DFT results

MACE-MPA-0 (machine-learned potential) run on GaAlNP [No. 8], biaxial ε∥ = -1.6%, (001) plane finished: mean atomic volume = 15.1 Å^3/atom
PBE run on AgCrS₂ [No. 160] finished: largest atomic spin magnetic moment = 3.214 Bohr magnetons [expt.: ordered moment 2.66 μB (for Cr, at 1.5 K, by neutron diffraction, on a powder)]
MACE-MPA-0 (machine-learned potential) run on Mg₃Si₂GeSb₆ [No. 157] (remark: without LO-TO splitting) finished: ω_max(Γ) = 328 cm^-1
PBE+D3(BJ) run on ordered WS₀.₇₅Se₁.₂₅ [No. 156], biaxial ε∥ = -1%, (0001) plane finished: electron band mass = 0.48 m₀
PBE run on Mn₅Cu₄As₄ [No. 12] finished: total magnetic moment per atom = 0.00 μB per atom
GFN1-xTB (tight binding) run on MoSi₃C₄ [No. 8], uniaxial strain ∥ [001]: -1% (remark: doubtful: the average over energy may be far from the value at the Fermi level itself, and can even change the other way) finished: density of electronic states g(E) within roughly 0.4 eV on either side of the Fermi level = 0.205 states/eV per atom
PBE run on Pb3CdSe4 [C2/m], +1.5% biaxial strain in the (100) plane finished: strain energy = 2.722 meV per atom, half-trace of the in-plane stress tensor (compression negative) = 1.000 GPa
PBE run on rutile CoF₂ finished: density = 4.458 g cm⁻³, average nearest-neighbor distance = 2.033 Å, unit cell dimension a = 4.738 Å, c = 3.217 Å, average nearest-neighbor distance at the 6-coordinate Co site = 2.064 Å [expt.: density 4.46 g/cm³ (298 K), a = 4.7, c = 3.18 Å (rutile)]
EAM (force field) run on NiAl [C2/m], +2% biaxial strain in the (010) plane finished: strain energy = 9.296 meV per atom, half-trace of the in-plane stress tensor (compression negative) = 5.995 GPa
LDA run on HfSiC₂ [No. 156] finished: electron band mass = 0.59 m₀
r2SCAN run on Ga2AsSb [R3m], +1.5% uniaxial strain along [0001] finished: unit cell dimension a = 4.166 Å, c = 41.56 Å, density = 5.360 g cm⁻³, average nearest-neighbor distance = 2.531 Å, shortest bond length from Sb to its first coordination sphere = 2.600 Å, longest Sb–X distance (X = first-shell neighbor) = 2.681 Å
PBE run on Fe₂PtPdNi₄ [No. 47], biaxial ε∥ = +2%, (001) plane finished: total magnetic moment per atom = 1.19 μB per atom
PBE run on novgorodovaite (CaCH₂O₃Cl), biaxial ε∥ = -2%, (001) plane finished: calculated bandgap energy = 3.44 eV
LDA run on HNiO₂ [No. 12] finished: total magnetic moment per atom = 0.00 μB per atom
EAM (force field) run on Cu2Pt3 [P-3m1] finished: lowest zone-centre optic mode frequency (negative when imaginary) = 75.41 cm^-1
PBEsol run on GeSi4C5 [P3m1] finished: mean atomic volume = 10.7 Å^3/atom
GW (G0W0@PBE) run on YScInN₃ [No. 156] finished: calculated min. direct gap = 2.946 eV
r2SCAN run on orthorhombic perovskite NaMgF₃, biaxial ε∥ = +2.25%, (001) plane finished: mean atomic volume = 11.4 Å^3/atom [expt.: unstrained NaMgF3 (Pnma): volume 11.27 Å³/atom (275 K, diffraction)]
PBEsol run on KBiF₆ [No. 132] finished: calculated bandgap energy = 3.00 eV
PBEsol run on AlB2-type TiB₂ finished: density of electronic states g(E) within roughly 0.2 eV on either side of the Fermi level = 0.129 states/eV per atom, isotropically averaged Drude plasma energy = 3.627 eV, free-carrier plasma energy in the ab plane = 3.731 eV, bare c-axis plasma frequency ωp,c = 3.410 eV, product of resistivity and electron mean free path, averaged over directions = 22.65 10⁻¹⁶ Ω m², basal-plane ρλ = 20.75 10⁻¹⁶ Ω m²
PET-OMat-S (machine-learned potential) run on AuCu6 [R-3m], -1.5% uniaxial strain along [0001], other dimensions held finished: strain energy = 2.036 meV per atom, σ_uniaxial (tensile > 0) = -3.422 GPa
PET-OMAD-S (machine-learned potential) run on NaAg2SbS4 [I-42m], at 6 GPa finished: mean atomic volume = 19.6 Å^3/atom
PBEsol run on matlockite (PbFCl), under an applied pressure of 6 GPa finished: unit cell dimension a = 3.963 Å, c = 6.963 Å, density = 7.947 g cm⁻³, average nearest-neighbor distance = 2.641 Å, shortest bond length from Cl to its first coordination sphere = 2.974 Å, longest Cl–X distance (X = first-shell neighbor) = 3.446 Å [expt.: PbFCl (matlockite, P4/nmm) at ambient pressure: a = 4.106, c = 7.23 Å; PbFCl (tetragonal, P4/nmm) at ambient pressure: density 7.05 g/cm³ (298 K)]
PBE run on PbF₂ [No. 136] (remark: doubtful: it includes the strain energy of another functional's geometry) finished: enthalpy of formation = -2.36 eV/atom [expt.: PbF2 (phase not stated): formation enthalpy -159.5 kcal/mol, or -2.306 eV/atom (298 K)]